First-principles data

DFT (LDA) predicts that Sc2AgTiN4 (P-6m2) has a D(E) averaged from about 0.2 eV below to about 0.2 eV above EF of 0.210 states/eV per atom. SevenNet-l3i5 (machine-learned potential) predicts that NaCl-type lanthanum monotelluride has a mean atomic volume of 34.2 A^3/atom. Experimentally, it has a volume of 33.11 Å³/atom (diffraction). MACE-MPA-0+D3(BJ) (machine-learned potential) predicts that a 2D form of Bi2Se2Te (+2% equibiaxial in-plane strain) has a min. optical phonon freq. at Γ (imag. as negative) of 40.67 cm^-1. DFT-r2SCAN predicts that PbSi7C8 (P3m1) has a computed minimum direct band gap of 0.960 eV. DFT (LDA) gives ordered Ga0.5In0.5Sb (P3m1) a mean atomic volume of 30.6 A^3/atom. DFT-PBEsol gives V2InC (P6_3/mmc) (+1.5% [1-100] uniaxial strain) a mean atomic volume of 13.1 A^3/atom. DFT-PBEsol gives Ca3AsPO8 (R3m) (+1% [11-20] uniaxial strain) a total energy per atom referenced to zero strain of 0.119 meV/atom and a uniaxial stress (+ tensile, − compressive) of 0.843 GPa. revTPSS predicts that ordered Si0.5Ge0.125Sn0.375 (Cmm2) has a mean atomic volume of 25.5 A^3/atom. PBEsol+D3(BJ) predicts that AlGa5N6 (P-6m2) has an electron effective mass m* of 0.17 m0. PET-OMAD-S (machine-learned potential) gives Ta4VC5 (I4/mmm) (+3% [100] uniaxial strain) a mean atomic volume of 10.7 A^3/atom. PET-OMat-S (machine-learned potential) gives HfMoN2 (P-6m2) (remark: without LO-TO splitting) a highest optical phonon frequency at Γ of 600 cm^-1. PBE+D3(BJ) gives HfNCl (R-3m) (+2.4% biaxial strain in the (0001) plane) a cell parameter a of 3.660 Å, a c of 27.18 Å, a crystal density of 7.205 g/cm^3, a mean nearest-neighbor separation of 2.336 Å, a minimum first-shell distance around Hf of 2.126 Å and a largest Hf–ligand distance in the first coordination shell of 2.154 Å. Measurements on unstrained HfNCl (R-3m) find a = 3.577, c = 27.711 Å (single crystal, single-crystal X-ray diffraction). DFT-r2SCAN predicts that Hg2V2OF6 (I4_1/amd) has a max. atomic spin moment ms of 2.260 μ_B. DFT-PBE predicts that Nb3W3C5 (Cm) (+0.8% [100] uniaxial strain) has a D(E) averaged from about 0.4 eV below to about 0.4 eV above EF of 0.416 states/eV per atom, a total energy per atom referenced to zero strain of 0.707 meV/atom and a uniaxial stress (+ tensile, − compressive) of 2.688 GPa. DFT-PBE predicts that a 2D form of MnBiScTe4 has a max. atomic spin moment ms of 4.228 μ_B. r2SCAN+rVV10 gives Si7C6Ge (R3m) (remark: doubtful: it includes the strain energy of another functional's geometry) a formation enthalpy of -0.14 eV atom⁻¹. DFT-r2SCAN predicts that RuFe3Sn4 (R3) has a magnetic moment of 0.73 μ_B/atom. MACE-MPA-0 (machine-learned potential) gives Ga2AlPAs2 (P3m1) a mean atomic volume of 22.6 A^3/atom. vdW-DF-cx gives In3AlP2Bi2 (R3m) a D(E) averaged from about 0.2 eV below to about 0.2 eV above EF of 0.154 states/eV per atom. DFT-PBEsol gives LiNbO3-type manganese metastannate ((0001) in-plane biaxial strain of -4.5%, no out-of-plane cell relaxation) a computed bandgap energy of 0.00 eV. DFT-PBE gives Hf3Ta2NbC6 (C2/m) ((001)-plane biaxial strain: +2%) a cell parameter a of 17.06 Å, a b-axis length of 3.280 Å, a c of 5.546 Å, a crystal density of 12.10 g/cm^3, a mean nearest-neighbor separation of 2.279 Å and a minimum first-shell distance around Hf of 2.316 Å. PET-OMat-S (machine-learned potential) gives Mn2NiAuSb2 (R3m) a C44 of 29.43 GPa, a Poisson's ratio νH in the Hill approximation of 0.354, a speed of sound (longitudinal, polycrystalline) of 3.856 km/s, a vt (polycrystal) of 1.831 km/s and a Debye temperature from elastic constants of 226.8 K. DFT-PBEsol gives SrCdO2 (P4/mmm) a C33 of 130.0 GPa, a C44 of 13.44 GPa and a Poisson's ratio νH in the Hill approximation of 0.319. SevenNet-0 (machine-learned potential) gives ordered NiSi0.125Ge0.875 (Pm) ((001)-plane biaxial strain: +2.4%) a mean atomic volume of 13.5 A^3/atom.